Calculated properties

1. CmCd3O4 [Pm-3m]: HSEsol largest atomic spin magnetic moment 6.473 μB, mixing energy relative to CmO and CdO in the Fm-3m structure -77.48 meV atom⁻¹
2. ScMnAlS4 [Imma]: AM05 largest atomic spin magnetic moment 4.205 μB
3. Pb2RuBiO6 [P21/c], (001) surface, 8.3 Å film: r²SCAN+rVV10 (remark: not the ground state) largest atomic spin magnetic moment 1.465 μB
4. ZnOsF6 [P3]: DFT (LDA) largest atomic spin magnetic moment 1.879 μB
5. alpha-NiMoO4: vdW-DF-cx+U largest atomic spin magnetic moment 1.799 μB; vs experiment: ordered moment = 1.45 μB (for Ni, 1.5 K, neutron powder diffraction)
6. HfZr3VN5 [I4mm], (110) surface, 4.5 Å thick film: HSE12s (remark: not the ground state) largest atomic spin magnetic moment 2.151 μB
7. Ruddlesden-Popper Sr3Fe2O6, (101) surface, 3.7 Å thick film: r²SCAN+rVV10 (remark: not the ground state) largest atomic spin magnetic moment 3.750 μB
8. Ag2MnCr2S6 [C2/m], (110) surface, 10.1 Å thick film: LDA+U largest atomic spin magnetic moment 3.714 μB